Calculated properties

DFT (r2SCAN) gives TiV2N3 (R-3m) a cell volume per atom of 8.8 A^3/atom.
DFT (r2SCAN) predicts that rhombohedral lanthanum aluminate (#167) has a net magnetization of 0.00 Bohr magnetons per atom.
DFT (r2SCAN) gives AlTiNbO6 (#102) a ρ_calc of 4.72 g cm⁻³, an energy above the convex hull of competing phases of 36 meV/atom and an E_coh of 6.65 eV/atom.
DFT (r2SCAN) predicts that tellurium dioxide(102) surface (#141) (remark: perhaps lowered by a distortion) has a surface energy per unit area of 0.15 J m⁻².
Boltzmann equation in PET-MAD, on a structure that the potential relaxed and DFT didn't gives thallium iodide (#62) (temperature: 300) a mean ratio of phonon linewidth to phonon frequency at 300 K from the Boltzmann equation with MLIP force constants of 12.00 %.
DFT (r2SCAN) predicts that ReRuP (#62) has a bulk modulus B_0 of 294 GPa.
r²SCAN+rVV10 gives CsTmCoS3 (#63) a ΔH_f of -1.63 eV/atom.
DFT (r2SCAN) gives TiRu7O16(010) surface (#71) a surface energy per unit area of 1.19 J m⁻².
r²SCAN, for the best-conducting or the mean polarisation predicts that Pt3Te26 (#12) (wavelength: 633, thickness: 10) has a lowest plasmon excitation energy (polarization-averaged or polarized along the best-conducting direction) of 17.12 eV.
r²SCAN+rVV10 gives Rb2Sn2O3 (R-3m) a bulk modulus B_0 of 33 GPa.
Boltzmann equation in PET-MAD, on a structure that the potential relaxed and DFT didn't predicts that PdGeSe (Pca21) (temperature: 300, grain: 50) has a mean phonon thermal conductivity κ_ph at 300 K and 50 nm grain size from the Boltzmann transport equation with a machine-learned interatomic potential of 5.33 W/(m K).
r²SCANh predicts that BaCaCd2Sn2P4 (R3m) has a net magnetization of 0.00 Bohr magnetons per atom.
r²SCAN+rVV10 gives RaHfSe3 (P63/mmc) a ΔH_f of -1.89 eV/atom.
r²SCAN+rVV10 predicts that Ag2GaVO2(AsO4)2 (#33) has a ΔH_f of -1.54 eV/atom.
DFT (r2SCAN) gives the (110) surface of Li2NiSn (F-43m) (no spin) a surface energy per unit area of 0.94 J m⁻².
DFT (r2SCAN) predicts that NdAg2Zn2(AsO4)3 (I41/acd) has a ΔH_f of -1.59 eV/atom.
DFT (r2SCAN) predicts that LiCu2Al4 (#166) has a ρ_calc of 4.02 g cm⁻³, an energy above the convex hull of competing phases of -13 meV/atom and a DOS(E_F) of 0.19 per eV per atom.
r²SCAN, for the best-conducting or the mean polarisation predicts that Mg4AuGaSi (P4/mmm) (remark: above a zero of ε1 at 1.76 eV that is too damped to count) has a lowest plasmon excitation energy (polarization-averaged or polarized along the best-conducting direction) of 13.02 eV.
hybrid DFT (HSE06) gives OsMo2Te4 (#2) a calculated band gap of 0.67 eV.
DFT (r2SCAN) predicts that YAgO2 (#166) has a calculated direct gap E_g^dir of 3.53 eV.
r²SCAN+rVV10 gives NiAs-type magnesium polonide a ρ_calc of 6.81 g cm⁻³ and an E_coh of 2.85 eV/atom. As measured, it has a density of 6.7 g/cm³ (NiAs type, calculated from lattice parameters).
Boltzmann equation in the hybrid HSE06, with Al's mass set to 63.5 predicts that chalcopyrite copper aluminum disulfide (temperature: 300, mass of: Al, mass: 63.5) has a direction-averaged lattice thermal conductivity κ_lat at 300 K from the HSE06 phonon BTE with one element's atomic mass altered of 7.80 W/(m K), a lattice thermal conductivity along the most conductive direction at 300 K from the Boltzmann transport equation (HSE06, atomic mass of one element changed) of 8.05 W/(m K), a smallest principal value of the HSE06 BTE lattice thermal conductivity tensor at 300 K with the mass of one element artificially altered of 7.67 W/(m K), a ratio of maximum to minimum directional lattice thermal conductivity at 300 K from the Boltzmann transport equation with HSE06 and a modified atomic mass for one element of 1.05, a directionally averaged lattice thermal conductivity of the isotopically pure crystal at 300 K from the Boltzmann transport equation using HSE06, with an altered atomic mass for one element of 7.84 W/(m K) and a mean relative phonon linewidth at 300 K (BTE, HSE06, one element's mass changed) of 3.23 %.
r²SCAN+rVV10 gives ZnBe3Se4 (#121) a net magnetization of 0.00 Bohr magnetons per atom.
r²SCAN+rVV10 gives C12H11BNF3 (#1) a ΔH_f of -0.19 eV/atom.
r²SCAN+rVV10 gives In3Se4 (#164) a ρ_calc of 5.42 g cm⁻³, an energy above the convex hull of competing phases of 81 meV/atom, an E_coh of 3.27 eV/atom and a DOS(E_F) of 0.46 per eV per atom.
DFT (r2SCAN) predicts that Mo2IrB2 (#58) has a cell volume per atom of 11.2 A^3/atom. In the lab, it shows a volume of 11.20 Å³/atom (diffraction).
hybrid DFT (HSE06) gives Cs2Tl8LuAl9Ge10O40 (#81) a calculated direct gap E_g^dir of 4.77 eV, a ρ_calc of 4.55 g cm⁻³ and an energy above the convex hull of competing phases of 19 meV/atom.
DFT (r2SCAN) predicts that ErFeC (P42/mmc) (remark: 4f moments left out) has a highest magnetic moment on any atom of 1.98 μ_B, a saturation magnetisation μ_0M_s of 0.00 T, a modulus of the electron spin polarization P(E_F) of 0.00 % and a FM stabilisation energy against the most favourable competing order of -199 meV per magnetic atom.
HSE06+D3 gives rhombohedral aluminum carbide a net magnetization of 0.00 Bohr magnetons per atom.
DFT (r2SCAN) predicts that ordered HgGa2Ge0.5Si0.5P4(102) surface (#111) has a surface energy per unit area of 0.79 J m⁻².
r²SCAN+U predicts that Ca2CrVO6 (#14) (remark: without LO-TO splitting) has a highest Γ-point phonon frequency of 777 cm^-1.
r²SCAN+rVV10 predicts that the (201) surface of CaCo2O4 (P21/m) (no spin) has an ionization potential (IP) of 3.77 eV.